formula, symmetry, case, theory, remark, result, experiment
1T-HfS2, P-3m1, +0.75% shear strain between [1-100] and [0001], LDA, -, calculated band gap 0.58 eV, unstrained HfS2 (P-3m1): band gap = 2.0 eV (indirect)
Na2Be3S4, "P-6m2, No. 187", +1.2% equibiaxial strain in (0001), PBEsol, -, strain energy Es 2.546 meV atom⁻¹; direction-averaged in-plane stress σip (positive for tension) 1.812 GPa, -
PbGeO2Te, "I4mm, No. 107", -, r²SCAN+rVV10, doubtful: it relaxed to a cell whose proportions differ from the given one's by over 8%, heat of formation -0.78 eV/atom, -
MnCo2, P-3m1, at 7.5 GPa, r2SCAN, -, density of electronic states g(E) within roughly 0.2 eV on either side of the Fermi level 1.439 states/eV per atom; ⟨vF⟩ 3.068 10⁵ m/s, -
LuIn3, Pm-3m, -, PBEsol, -, V/N 23.2 Å³ per atom, volume = 23.59 Å³/atom (diffraction)
NbC, P63/mmc, -, PET-OMAD-S (machine-learned potential), -, elastic tensor component C44 112.1 GPa; Poisson's ratio (Voigt–Reuss–Hill average) 0.278; vL (polycrystal) 7.785 km/s; S-wave velocity of the polycrystalline material 4.314 km/s; elastic Debye temperature θD 644.4 K, "NbC (NaCl type, Fm-3m): Debye temperature = 637 K (298 K, diffraction, X-ray Debye-Waller factors); NbC (cubic, Fm-3m): Poisson's ratio = 0.22 (293 K)"
ordered BaZr0.5Ti0.5O3, "Fm-3m, No. 225", -, PBE, -, Voigt–Reuss–Hill shear modulus 97.27 GPa; VRH Young's modulus 241.8 GPa; elastic tensor component C11 285.8 GPa; elastic tensor component C12 91.98 GPa; elastic tensor component C44 97.51 GPa, -
Na2S (disodium sulfide), "P63/mmc, No. 194", -, PBEsol, -, heat of formation -0.99 eV/atom, Na2S (Fm-3m): formation enthalpy = -1.26 eV/atom (298 K)
Cs4GaVCl12, "R-3m, No. 166", -, TPSS, doubtful: so small a gap may close between the k-points, calculated band gap 0.05 eV, -
B2 AuMn, "Pm-3m, No. 221", -, PBE, not the ground state, bulk modulus 114 GPa, -
ordered In0.5Ga0.5P0.5As0.5, "Pmm2, No. 25", -1.5% equibiaxial strain in (001), MACE-MPA-0+D3(BJ) (machine-learned potential), -, minimum optical phonon frequency ω_min at the Γ point (imaginary modes negative) 65.34 cm^-1, -
ScFeRh, "Imma, No. 74", -1.5% equibiaxial strain in (001), PBE, -, lattice parameter a 4.750 Å; length of lattice vector b 5.305 Å; lattice parameter c 7.260 Å; calculated density 7.396 g/cm³; average distance from each atom to its closest neighbor 2.591 Å; d_min(Fe–first shell) 2.375 Å, -